Simulation summary

Q: What does rev-vdW-DF2 give for SnGeS₃ (#12)?
A: The volume is 28.1 Å³/atom.
Experimentally, SnGeS3 (P21/c) has a volume of 24.47 Å³/atom (diffraction).

Task: estimate the r2SCAN result for antiperovskite Lu3InN (Pm-3m).
Answer: volume 20.2 Å³/atom
In experiments on it, the volume is 20.39 Å³/atom (diffraction).

Task: estimate the r2SCAN+rVV10 result for GeTaWS₇ (#6).
Answer: volume 21.2 Å³/atom

Q: What does r2SCAN give for YCr (Pbcm)?
A: The volume is 23.6 Å³/atom.

Q: What does r2SCAN give for RbAgFeF₆ (#74)?
A: The volume is 16.2 Å³/atom.

Q: What does r2SCAN give for WMn₅Al₆Si₆ (#99)?
A: The volume is 12.3 Å³/atom.

Task: estimate the r2SCAN result for Ti₆MnGe (#160).
Answer: volume 16.0 Å³/atom

Task: estimate the r2SCAN result for Sc₂AlN₃ (#156) (no spin).
Answer: volume 11.1 Å³/atom

Task: estimate the r2SCAN result for W3O5 (P-3m1).
Answer: volume 12.4 Å³/atom

Q: What does r2SCAN give for Y₂ZnRuO₆ (#14)?
A: The volume is 13.0 Å³/atom.

Q: What does r2SCAN give for ordered Cs₀.₂₅Rb₀.₇₅Au (#25)?
A: The volume is 37.1 Å³/atom.

Q: What does r2SCAN give for ThMn₂Ga₂ (#139)?
A: The volume is 19.2 Å³/atom.

Q: What does r2SCAN give for SrSc₂O₂ (#123)?
A: The volume is 22.2 Å³/atom.

Q: What does r2SCAN give for BeCN2 (P21/c)?
A: The volume is 7.5 Å³/atom.

Q: What does r2SCAN give for LaRh₂Ga₂ (#129)?
A: The volume is 18.9 Å³/atom.

Task: estimate the r2SCAN result for fluorite-type PtGa₂ (#225).
Answer: volume 17.4 Å³/atom
As measured, it has a volume of 17.21 Å³/atom (diffraction).